First-principles data

crystal  symmetry  case  method  remark  result  experiment
La6Te4SO  #12  under an applied pressure of 4 GPa  DFT (PBEsol)  without LO-TO splitting  top optical phonon 301 cm-1  -
Co5In3  #229  -  DFT (PBEsol)  -  elastic constant C44 95.80 GPa; highest zone-centre vibration of the computed cell 270.2 cm⁻¹; largest spin moment on one atom 1.911 μB; Poisson's ratio (Hill average) 0.331; longitudinal speed of sound in a polycrystal 4.976 km/s; transverse speed of sound in a polycrystal 2.499 km/s  -
PdTeO3  P21/m  -1% biaxial strain in the (001) plane  hybrid DFT (HSE06)  -  calculated band gap 1.93 eV  -
Si3C  #164  +1% [11-20] uniaxial strain  DFT (r2SCAN)  -  mean transverse strain -0.192 %  -
perovskite KTaO3  -  +1.2% shear, axes [001] and [110]  rev-vdW-DF2  without LO-TO splitting  top optical phonon 536 cm-1  unstrained KTaO3 (Pm-3m): highest zone-centre phonon = 546 cm⁻¹ (single crystal, 300 K, hyper-Raman scattering)
B1 CaO  -  +1.6% biaxial strain parallel to (111)  DFT (LDA)  -  static permittivity 15.8  unstrained CaO (Fm-3m): static permittivity = 11.1 (infrared dielectric response)
YScAg2  Fm-3m  -  PET-OMat-S (machine-learned potential)  -  lowest optical phonon at the zone centre (negative if imaginary) 64.16 cm⁻¹  -
ZrSnPtS6  #156  +2.25% shear, axes [11-20] and [1-100]  rVV10  -  lowest optical phonon at the zone centre (negative if imaginary) 25.49 cm⁻¹  -
MgAuZn2  #123  -  SevenNet-0 (machine-learned potential)  -  volume 16.4 Å³/atom  -
LaPd2Al  R-3m  -  TM  -  density of states within about 0.2 eV of the Fermi level 0.562 states/eV per atom; mean Fermi velocity 5.248 10⁵ m/s  -
Pd2In3  #164  +1% [11-20] uniaxial strain  PET-OMat-S (machine-learned potential)  -  energy relative to the unstrained cell 0.491 meV/atom; uniaxial stress, positive in tension 0.765 GPa  -
InGa3P3As  #38  uniaxial [001] strain of +1%, laterally clamped  MACE-MPA-0+D3(BJ) (machine-learned potential)  -  lowest optical phonon at the zone centre (negative if imaginary) 63.12 cm⁻¹  -
Ti2Zn  #194  using the Ti2Al cell parameters  DFT (r2SCAN)  -  mean distance to the nearest neighbour 2.669 Å; mean distance from the Zn site to its 11 nearest neighbours 2.834 Å  -
LaRu2Si2N  I4/mmm  -1.5% uniaxial strain along [110]  DFT (r2SCAN)  -  mean transverse strain 0.451 %  -
Mg5Si  #189  -  DFT (PBEsol)  -  lowest optical phonon at the zone centre (negative if imaginary) 118.4 cm⁻¹; electrons' mean free path at 300 K 10.02 nm  -
Ni4SeTe3  #160  -  DFT (PBEsol)  -  volume 20.9 Å³/atom  -
HfAg5  #123  -  DFT (r2SCAN)  -  volume 18.0 Å³/atom  -
CdPb3Se2STe  #8  -  DFT (PBEsol)  -  transverse speed of sound in a polycrystal 1.246 km/s; elastic Debye temperature 134.1 K  -
Li2HgSiSe4  #82  -  r2SCAN50  -  calculated smallest direct gap 5.482 eV  -
rock salt InN  #225  -2.4% biaxial strain parallel to (110)  SOGGA  -  volume 12.1 Å³/atom  unstrained InN (P63mc): volume = 15.39 Å³/atom (diffraction)
CrIn2SbO8  #65  using the MoIn2SbO8 cell parameters  DFT (PBEsol)  -  net moment 0.08 μB/atom  -
GaB3N4  #215  -  PET-OMAD-S (machine-learned potential)  -  longitudinal speed of sound in a polycrystal 11.52 km/s; transverse speed of sound in a polycrystal 7.035 km/s; elastic Debye temperature 1202 K  -
Ga2AlN2As  #156  -  DFT (LDA)  -  volume 14.0 Å³/atom  -
CsCl-type CaPd  #221  -  WC  doubtful  mean Fermi velocity 4.523 10⁵ m/s  -
Ti6AuAs2  #189  -  hybrid DFT (HSE06)  -  density of states within about 0.2 eV of the Fermi level 0.466 states/eV per atom  -
MgInAlO4  #160  +2% [0001] uniaxial strain  PET-MAD-S 1.6+D3(BJ) (machine-learned potential)  -  volume 11.1 Å³/atom  -
Li3TaSSe3  #160  -  MACE-MPA-0+D3(BJ) (machine-learned potential)  -  lowest optical phonon at the zone centre (negative if imaginary) 51.81 cm⁻¹  -
NaKTe  #216  -  hybrid DFT (HSE06)  -  calculated smallest direct gap 2.823 eV  -
Sn3Pb3Si2  P3m1  -0.5% biaxial strain in the (0001) plane  PET-OMat-S (machine-learned potential)  without LO-TO splitting  top optical phonon 391 cm-1  -
Sc2InAlN4  P2/m  +3.6% uniaxial strain along [100], other dimensions held  PET-OMAD-S (machine-learned potential)  -  energy relative to the unstrained cell 15.08 meV/atom; uniaxial stress, positive in tension 11.94 GPa  -
AuAgCu  Imm2  -  hybrid DFT (HSE06)  -  calculated band gap 0.00 eV  -
CN  #58  -  DFT (r2SCAN)  -  lattice constant a 3.933 Å; lattice constant b 5.292 Å; lattice constant c 2.363 Å; density 3.513 g/cm³; mean distance to the nearest neighbour 1.426 Å  a = 3.935 Å (single crystal, synchrotron single-crystal XRD, on the paper's own axes)